Task: estimate the HSE06 result for Hg3ZnSeTe3 (Pmm2).
Answer: calculated band gap 0.3 eV

Q: What does HSE06+D3(BJ) give for GaPSiTe (P3m1)?
A: The calculated band gap is 0.8 eV.

Task: estimate the HSE06 result for Cu10SnGe (C2/m) (at 3 GPa).
Answer: calculated band gap 0.0 eV

Task: estimate the r2SCAN result for pyrite-type palladium diselenide (biaxial ε_∥ = +0.75%, (001) plane).
Answer: calculated band gap 0.0 eV
When unstrained PdSe2 (Pbca) is measured, the band gap is 0.4 eV (powder, resistivity).

Q: What does r²SCAN+D3(BJ)-ATM give for AgScGa (P6_3/mmc)?
A: The calculated band gap is 0.0 eV.

Task: estimate the MS2 result for TiSn2Se6 (P-31m).
Answer: calculated band gap 0.0 eV

Q: What does LDA give for LaMoN2 (P4/mmm)?
A: The calculated band gap is 0.0 eV.

Task: estimate the r2SCAN result for LiYPdGe (F-43m) (in the LiYPdSn lattice).
Answer: calculated band gap 0.4 eV

Q: What does PBE0 give for KGeO6I (P312)?
A: The calculated band gap is 5.6 eV.

Task: estimate the HSE06 result for GaAl3N4 (P3m1).
Answer: calculated band gap 4.7 eV
Measurements on Al0.75Ga0.25N (alloy, wurtzite, P63mc) find a band gap of 5.25 eV (film, 300 K, deep-UV photoluminescence).

Task: estimate the DD-r²SCANH+SOC result for BaLaH5 (C2/c).
Answer: calculated band gap 3.4 eV

Task: estimate the LAK result for L21 Co2MnGa (ε = +4.5% along [111], all other strain components zero).
Answer: calculated band gap 0.0 eV
Experimentally, unstrained Co2MnGa (Fm-3m) has a band gap of 0 eV (a metal, no gap).

Task: estimate the GW (G0W0@HSE06) result for GaAlS2Se (Cm) (+1.2% [010] uniaxial strain).
Answer: calculated band gap 3.6 eV

Task: estimate the r2SCAN result for sodium diselenide (C2/m) (in the NaS lattice).
Answer: calculated band gap 0.9 eV

Task: estimate the PBEsol+DMFT result for NiCu3In2 (P-3m1) (+1.2% biaxial strain in the (10-10) plane).
Answer: calculated band gap 0.0 eV

Task: estimate the r²SCAN+rVV10 result for NbCo (Pmma).
Answer: calculated band gap 0.0 eV

Task: estimate the HSE06+D3(BJ) result for Ti2ZrS3Se3 (P3m1) (at 2 GPa).
Answer: calculated band gap 0.0 eV

Task: estimate the HISS result for BaBi2S3O3 (Cm).
Answer: calculated band gap 1.5 eV

Q: What does mTASK give for RbAgH2Br4 (I222)?
A: The calculated band gap is 5.2 eV.

Q: What does r²SCAN+D4 give for CuPS3 (P4_2/mnm) (ε = +3.6% along [001], all other strain components zero)?
A: The calculated band gap is 1.3 eV.
Experimentally, unstrained CuPS3 (P42/mnm) has a band gap of 2.2 eV (298 K, UV-vis diffuse reflectance).

Q: What does evGW@r²SCAN give for Ca2NH (R-3m)?
A: The calculated band gap is 3.7 eV.

Q: What does HSE06 give for KNaPH (P3m1)?
A: The calculated band gap is 1.8 eV.

Q: What does HSE06 give for MgCd2Zn3Se6 (P3m1)?
A: The calculated band gap is 1.9 eV.

Q: What does M06-HF give for Cs2YbCl4 (I4/mmm) (remark: 4f levels left out)?
A: The calculated band gap is 10.7 eV.

Q: What does evGW0@r²SCAN give for In2Ga3P4Sb (Cm)?
A: The calculated band gap is 1.5 eV.

Q: What does HSE03+SOC give for Au2AgGa (I4/mmm) (in the Pt2AgGa lattice)?
A: The calculated band gap is 0.0 eV.

Task: estimate the r2SCAN result for Lu2CuAu (Fm-3m) (on the lattice of Y2CuAu).
Answer: calculated band gap 0.0 eV

Q: What does HSE06 give for LiAgGa2Se4 (I-4)?
A: The calculated band gap is 2.3 eV.
Measurements on Li0.5Ag0.5GaSe2 (alloy, I-42d) find a band gap of 2.2 eV.

Q: What does r2SCAN give for titanium ditelluride (P6_3mc) (biaxial ε_∥ = +1.5%, (0001) plane)?
A: The calculated band gap is 0.0 eV.
In experiments on unstrained TiTe2 (P-3m1), the band gap is 0 eV (metallic, no gap).

Q: What does HSE12s give for CaRhP (P-6m2)?
A: The calculated band gap is 0.0 eV.

Task: estimate the LDA result for ZrPd2Cu (I4/mmm) (in the ZrPd2Au lattice).
Answer: calculated band gap 0.0 eV

Q: What does HISS give for NiSi2 (I4/mcm)?
A: The calculated band gap is 0.0 eV.